Crystal  Space group  Case  Functional  Result  experimental value
PbGe3  R3m  -  PET-OMAD-S (machine-learned potential)  elastic stiffness coefficient c44 15.93 GPa; Poisson's ratio (Hill) 0.327; polycrystalline P-wave velocity 3.341 km/s; isotropic aggregate VS 1.695 km/s; θD from the mean sound velocity 188.1 K  -
LaMg2Ge2  P-3m1, trigonal  at the lattice parameters of LaAl2Ge2  PBEsol  ρλ product along [001] 14.46 10⁻¹⁶ Ω m²  -
LaAs  F-43m, cubic  -  PBE+D3(BJ)  volume per atom 38.2 Å3/atom  LaAs (Fm-3m): volume 28.72 Å³/atom (diffraction)
ordered PbTe0.75Se0.25  Pm-3m, cubic  [110] axis strained uniaxially by -2%  PBEsol  computed electronic band gap 0.00 eV  -